Compound	Space group	System	measured	Theory	Remark	Result
Rb5RhSeO2	No. 123	neutral Va(Rb) center (13-fold site), 36-atom cell	-	DFT-PBEsol	-	calculated maximum gap around the Fermi energy 0.749 eV; calculated energy gap between occupied and unoccupied states 0.000 eV
SbAs3Te6	No. 11	-	-	GW (G0W0 from r2SCAN)	-	calculated maximum gap around the Fermi energy 0.670 eV; calculated energy gap between occupied and unoccupied states 0.670 eV
Cd7ZnS8	Imm2	neutral Cd vacancy (site 4 of 4), 32-atom cell	-	r2SCAN+SOC	-	calculated maximum gap around the Fermi energy 0.751 eV; calculated energy gap between occupied and unoccupied states 0.000 eV
As2SSe2	No. 12	Te(Se) center (3-fold site), 1 in 12	undoped As2SSe2 (amorphous): optical gap = 1.62 eV (298 K, photon energy where absorption coefficient is about 8 cm-1, optical transmission)	HSE06+D3	-	calculated maximum gap around the Fermi energy 1.041 eV; calculated energy gap between occupied and unoccupied states 1.041 eV
CsNaHgS2	No. 12	-	-	DFT-PBEsol	-	calculated maximum gap around the Fermi energy 2.353 eV; calculated energy gap between occupied and unoccupied states 2.353 eV
paratellurite (TeO2)	-	substitutional Au impurity at the Te site, 1/8 substitution	undoped TeO2 (P41212): band gap = 3.58 eV (powder, 295 K, diffuse reflectance)	DFT-HSE06	-	calculated maximum gap around the Fermi energy 1.998 eV; calculated energy gap between occupied and unoccupied states 0.000 eV
CdAlSbTe	No. 160	-	-	DFT-HSE06	-	calculated maximum gap around the Fermi energy 1.700 eV; calculated energy gap between occupied and unoccupied states 1.700 eV
K2H4CdCr2O10	No. 2	Cs(K) center, 16.7% Cs	-	DFT-HSE06	-	calculated maximum gap around the Fermi energy 4.334 eV; calculated energy gap between occupied and unoccupied states 4.334 eV
Na2TaBiO6	No. 146	Pb(Na) center (site 2 of 2), 1 in 8	-	DFT-HSE06	doubtful	calculated maximum gap around the Fermi energy 1.347 eV
BeZn3Te4	No. 215	-	-	DFT (LDA)	-	calculated maximum gap around the Fermi energy 1.580 eV; calculated energy gap between occupied and unoccupied states 1.580 eV
CdSn2S3	No. 44	-	-	DD-PBE0	-	calculated maximum gap around the Fermi energy 0.773 eV; calculated energy gap between occupied and unoccupied states 0.773 eV
Ba2MgB2O6	R-3m, rhombohedral	substitutional Zn on the B site, 1/8 substitution	-	DFT-HSE06	-	calculated maximum gap around the Fermi energy 5.581 eV; calculated energy gap between occupied and unoccupied states 0.000 eV; net spin magnetic moment per cell 1 μ_B; largest local spin magnetic moment μ_spin 0.217 μ_B